BaLa2CoS5 (space group No. 140) was studied in DFT-r2SCAN, where its net magnetic moment equals 0.0 μB per atom.

Li3Ni2RhO6 (space group C2) was studied in r2SCAN+U, where its formation energy equals -1.5 eV per atom.

Cr5GaSi2 (space group No. 140) was studied in DFT-r2SCAN, where its calculated band gap equals 0.0 eV.

Within an optimally tuned hybrid (PBE-based, with a spin-orbit correction), M-type LuTaO4 (space group C2/c) is found to have a calculated excess of the least direct gap over the band gap, by the optimally tuned hybrid of 0.14 eV.

Sr2Mn2CuAs2O2 (space group I-4m2) was studied in DFT-r2SCAN, where its largest atomic moment equals 3.90 μB, its magnetisation equals 0.01 T, its size of the spin polarisation at Fermi level equals 44 % and its lead of parallel spins over the best other order equals -68 meV per magnetic atom. Experiment gives Sr2Mn2CuAs2O2 (alloy, I4/mmm) an ordered moment of 3.89 μB (for Mn, 4 K, neutron powder diffraction).

Within DFT-r2SCAN, BeBO2F (space group No. 187) is found to have a volume of 9 Å³ per atom.

RbCdZrF7 (space group No. 63) was studied in PBE0, where its formation energy equals -3.3 eV per atom.

Ra2BiTaO6 (space group No. 148) was studied in DFT-HSE06, where its calculated band gap equals 3.8 eV.

Rb4I3 (space group No. 139) was studied in r2SCAN+rVV10, where its net magnetic moment equals 0.0 μB per atom.

Ba2NbO3(BO3) (space group No. 160) was studied in DFT-r2SCAN, where its net magnetic moment equals 0.0 μB per atom.

Cs6CoSe2Br5 (space group I-4m2) was studied in DFT-r2SCAN, where its net magnetic moment equals 0.0 μB per atom.

K3MnO3 (space group No. 14) was studied in r2SCAN+U, where its volume equals 18 Å³ per atom. As measured, K3MnO3 (P21/c) has a volume of 18.13 Å³/atom (diffraction).

FrAgAt2 (space group No. 140) was studied in r2SCAN+rVV10, where its formation energy equals -0.8 eV per atom.

Cr3Re (space group No. 223) was studied in DFT-PBE, where its shear modulus equals 114 GPa and its Young's modulus equals 301 GPa.

NaLiCu2F6 (space group No. 7) was studied in DFT-r2SCAN, where its net magnetic moment equals 0.0 μB per atom.

Within DFT-PBE, BaCaTe2 (space group R-3m) is found to have a volume of 38 Å³ per atom.

Tl4InTe3 (space group No. 1) was studied in DFT-PBEsol, where its volume equals 30 Å³ per atom.

ScWCl6 (space group Fm-3m) was studied in r2SCANh, where its calculated band gap equals 1.6 eV.

Within DFT-PBE, Li4BeO3 (space group C2221) is found to have a calculated band gap of 5.4 eV.

Within DFT-r2SCAN, Au2In2Ga (space group P63/mmc) is found to have a formation energy of -0.2 eV per atom.

Within DFT-r2SCAN, La3Te4 (space group No. 12) is found to have a density of 5.59 g/cm³, an energy above competing phases of 28 meV/atom, a cohesive energy of 4.83 eV/atom and a states at Fermi level of 0.39 per eV per atom.

Within DFT-r2SCAN, BaBeSi2O6 (space group No. 14) is found to have a calculated least direct gap of 5.57 eV.

Within r2SCAN+U+rVV10, LuFe2O4 (space group No. 166) is found to have a formation energy of -2.4 eV per atom.

Within r2SCAN+U, Mo2O5 (dimolybdenum pentoxide) (space group No. 15) is found to have a formation energy of -1.9 eV per atom.

Within DFT-PBE, α-Sm2S3 (space group Pnma) is found to have a formation energy of -2.1 eV per atom. Experiment gives Sm2S3 (phase not stated) a formation enthalpy of -1058 kJ/mol, or -2.193 eV/atom (298.15 K).

LiNi2Al3 (space group No. 164) was studied in DFT-r2SCAN, where its volume equals 12 Å³ per atom.

CsTlHfO3 (space group No. 63) (gap: HSE06, wavelength: 589, thickness: 500) was studied in r2SCAN with independent particles and HSE06's gap, at long wavelengths, where its long-wave refractive index by independent particles equals 1.93 and its long-wave birefringence by independent particles equals 0.016.

Within r2SCAN+rVV10, Ba3Cd2Sb4 (space group No. 12) is found to have a volume of 35 Å³ per atom. When it is measured, the volume is 34.31 Å³/atom (120 K, diffraction).

Within r2SCAN+rVV10, Rb2TaNF4 (space group P4mm) is found to have a density of 4.74 g/cm³, an energy above competing phases of 103 meV/atom and a cohesive energy of 5.09 eV/atom.

Within DFT-r2SCAN, URhGe (uranium rhodium germanide) (space group No. 189) is found to have a volume of 19 Å³ per atom.

Within DFT-HSE06, PdF4 (palladium(IV) fluoride) (space group No. 43) is found to have a calculated band gap of 3.0 eV.

SrMgZn (space group Pnma) was studied in DFT-PBE, where its net magnetic moment equals 0.0 μB per atom.